DFT results

DFT (PBEsol) run on NbCrN₂ [P4/mmm], uniaxially strained by -1.5% along [100] finished: volume per atom = 9.6 A^3/atom
DFT (PBEsol) run on cubic BaTiO₃ [Pm3̄m], (001)-plane biaxial strain: +0.8% finished: volume per atom = 12.8 A^3/atom [experimental value: unstrained BaTiO3 (Pm-3m): volume 12.86 Å³/atom (diffraction)]
DFT (PBE) run on CuGaSiO4 [Cc], +3% biaxial strain in the (001) plane finished: volume per atom = 12.3 A^3/atom
MACE-MPA-0 (machine-learned potential) run on Y2TaNbO8 [C2], -2.4% uniaxial strain along [100] finished: volume per atom = 12.6 A^3/atom
MACE-MPA-0 (machine-learned potential) run on Ru₂Ni [P3̄m1] finished: volume per atom = 13.2 A^3/atom
DFT (LDA) run on zinc-blende Si₀.₅Ge₀.₅ finished: volume per atom = 20.8 A^3/atom
GFN1-xTB (tight binding) run on rock-salt AgCl [Fm-3m] finished: volume per atom = 21.7 A^3/atom [experimental value: volume 21.33 Å³/atom (diffraction)]
PET-OMAD-S (machine-learned potential) run on MoZrS₄ [Cmmm], pressure: 3 GPa finished: volume per atom = 19.6 A^3/atom
PET-MAD-S 1.6+D3(BJ) (machine-learned potential) run on CdSrF₂I₂ [R3̄m] finished: volume per atom = 25.9 A^3/atom
SevenNet-l3i5 (machine-learned potential) run on ordered Ge₀.₅Si₀.₅O₂ [C222₁] finished: volume per atom = 15.4 A^3/atom
DFT (r2SCAN) run on Ta₃WC₂ [P3m1] finished: volume per atom = 13.5 A^3/atom
DFT (r2SCAN) run on BeCd₄Se₂Te₃ [Cm], uniaxially strained by +1% along [001] finished: volume per atom = 29.9 A^3/atom
GFN1-xTB (tight binding) run on Sn₅Si₇ [P3m1], (101̄0)-plane biaxial strain: -1.6% finished: volume per atom = 25.7 A^3/atom
DFT (PBE) run on MnFeCo [I4mm] (remark: doubtful) finished: volume per atom = 10.8 A^3/atom
DFT (PBEsol) run on SrPbZrNbO₆ [I4̄] finished: volume per atom = 13.4 A^3/atom
BLYP run on ThPb [Pm3̄m] finished: volume per atom = 32.8 A^3/atom [experimental value: ThPb (I41/amd): volume 29.15 Å³/atom (diffraction)]